Calculated properties

## rhombohedral ordered Ge$_{0.5}$Sn$_{0.5}$BrI (R3m, rhombohedral)
rev-vdW-DF2 results
remark: doubtful
directional harmonic mean hole mass ⟨1/m$_h$*⟩⁻¹: 2.036 mₑ

## PbBi2HfO6 (R32), at 6 GPa
GW (G0W0 from PBE) results
calculated bandgap: 1.29 eV

## beta′-TaRu, at 3 GPa
DFT (PBEsol) results
density of states within about 0.2 eV of the Fermi energy: 0.951 states/eV per atom
average Fermi velocity: 5.162 10⁵ m/s

## layered perovskite Sr$_2$MoO$_4$ (I4/mmm, tetragonal)
r2SCAN meta-GGA results
remark: without LO-TO splitting
maximum zone-center phonon frequency (no LO-TO splitting): 685 cm^-1

## orthorhombic MnFe$_3$Co$_2$Ni$_2$ (Fmmm, orthorhombic), +1% biaxial strain in the (001) plane
DFT-LDA results
density of states within about 0.2 eV of the Fermi energy: 1.158 states/eV per atom
electron spin polarization in an energy window around E$_F$: -63.11 %
largest on-site spin moment: 3.063 Bohr magnetons

## trigonal RbAgCl$_2$ (P$\bar{3}$m1, trigonal)
DFT (PBEsol) results
directional harmonic mean hole mass ⟨1/m$_h$*⟩⁻¹: 1.403 mₑ
C$_{11}$: 42.01 GPa
C$_{12}$: 26.16 GPa
C$_{13}$: 24.21 GPa
C$_{33}$: 59.12 GPa

## tetragonal Ru$_7$Co (P4/mmm, tetragonal)
SevenNet-l3i5 (machine-learned potential) results
mean atomic volume: 13.6 Å3/atom

## NbSi6C7 (R3m)
DFT (PBEsol) results
remark: doubtful: it includes the strain energy of another functional's geometry
E$_f$: -0.13 eV per atom

## cubic ordered KBr$_{0.75}$Cl$_{0.25}$ (Im$\bar{3}$m, cubic)
HSE06@PBE results
calculated E$_g$ (direct): 5.443 eV

## GeSe, sheet, on the lattice of GeS
DFT (PBEsol) results
CBM depth below vacuum: 3.56 eV

## rock salt chromium nitride (Fm$\bar{3}$m, cubic)
DFT-LDA results
remark: not the ground state; doubtful
net magnetic moment μ: 0.62 μB/atom

## rhombohedral ZrAl (R$\bar{3}$m, rhombohedral)
DFT (PBE) results
theoretical density: 4.867 g/cm3
nearest-neighbor distance averaged over all atoms: 3.023 Å
unit cell dimension a: 3.088 Å
cell length c: 14.65 Å
average Zr-site bond length (12 nearest neighbors): 3.056 Å
experiment: ZrAl (Cmcm): density 5.022 g/cm³ (X-ray density)

## cubic Hg$_3$Sb$_2$ (Pn$\bar{3}$m, cubic)
DFT (PBEsol) results
E$_f$: 0.22 eV per atom

## rhombohedral KYS$_2$ (R$\bar{3}$m, rhombohedral)
WC results
calculated bandgap: 2.39 eV
experiment: KYS2 (R-3m): band gap 4.01 eV (doped, band edge in photoluminescence excitation)

## rhombohedral In$_2$Ga$_5$As$_7$ (R3m, rhombohedral)
PET-OMAD-S (machine-learned potential) results
C$_{44}$: 27.54 GPa

## GeSi2O6 (C2), +1.2% biaxial strain in the (001) plane
DFT (PBEsol) results
unit cell dimension a: 8.763 Å
lattice constant b: 4.978 Å
cell length c: 5.481 Å
theoretical density: 3.123 g/cm3
nearest-neighbor distance averaged over all atoms: 1.635 Å
shortest Ge–X distance (X in the first shell): 1.740 Å

## MgZn2O3 (P3m1), at 4 GPa
DFT (PBEsol) results
change in cell volume: -2.709 %

## rhombohedral hafnium niobium oxide (HfNbO4) (R-3m, no. 166)
MACE-MPA-0 (machine-learned potential) results
bulk elastic modulus: 273 GPa

## orthorhombic TiMnO$_4$ (Cmmm, orthorhombic)
PET-OMat-S (machine-learned potential) results
arithmetic mean of the Voigt and Reuss shear moduli: 78.91 GPa
Hill Young's modulus E$_H$: 209.2 GPa
ν$_{VRH}$: 0.326
isotropic aggregate V$_P$: 8.220 km/s
shear sound speed (polycrystalline): 4.178 km/s
elastic Debye temperature θ$_D$: 642.5 K

## trigonal ordered Sc$_{0.5}$Al$_{0.5}$N (P3m1, trigonal), +0.75% uniaxial strain along [0001]
r2SCAN meta-GGA results
average transverse strain: -0.239 %

## orthorhombic CsPbI$_3$ (cesium lead iodide) (Amm2, orthorhombic)
AM05 results
remark: doubtful: it includes the strain energy of another functional's geometry
total-energy difference E − E_Pm$\bar{3}$m: -17.05 meV/atom

## WPI, two-dimensional structure
r2SCAN meta-GGA results
remark: doubtful
work function Φ: 5.04 eV

## CdF2, sheet
PET-OMat-S (machine-learned potential) results
remark: without LO-TO splitting
maximum zone-center phonon frequency (no LO-TO splitting): 294 cm^-1

## monoclinic EuGaO$_3$ (C2/m, monoclinic), +1.6% uniaxial strain along [100]
DFT (PBEsol) results
net magnetic moment μ: 1.20 μB/atom

## trigonal Hf$_3$S$_4$Se$_2$ (P$\bar{3}$m1, trigonal), P-3m1 order with 33% unlike pairs
PBE+D3(BJ) results
directional harmonic mean hole mass ⟨1/m$_h$*⟩⁻¹: 0.297 mₑ

## Bi2InSb3Te9, sheet
revPBE results
remark: doubtful
ionization potential (IP): 4.89 eV

## ordered HfS$_{0.5}$SeTe$_{0.5}$, two-dimensional structure
HSEsol results
remark: doubtful: the step to a band edge, which was taken from another method's bands, may not hold here
ionization potential (IP): 5.48 eV

## MgCd2Zn3Se6 (P31m), +2.4% uniaxial strain along [1-100]
DFT-LDA results
directional harmonic mean hole mass ⟨1/m$_h$*⟩⁻¹: 0.259 mₑ
E(ε) − E(0): 2.399 meV/atom
axial stress under uniaxial loading (tensile positive): 1.330 GPa

## KY2CuS4 (Cmcm)
DFT (PBE) results
remark: doubtful: the differences between the cells may be largely numerical noise or rounding
effective mass of electrons: 0.69 mₑ

## cubic Mg$_2$ZrSnO$_6$ (Fm$\bar{3}$m, cubic)
DFT (PBEsol) results
mean atomic volume: 13.1 Å3/atom

## BaSr2Ti3O9 (P-3m1), -0.5% biaxial strain in the (0001) plane
r2SCAN meta-GGA results
E(ε) − E(0): 0.901 meV/atom
avg. in-plane stress (+ = tension): -2.029 GPa

## monoclinic ordered Mg$_{0.5}$Zn$_{0.5}$O (Cm, monoclinic)
r2SCAN meta-GGA results
directional harmonic mean hole mass ⟨1/m$_h$*⟩⁻¹: 0.971 mₑ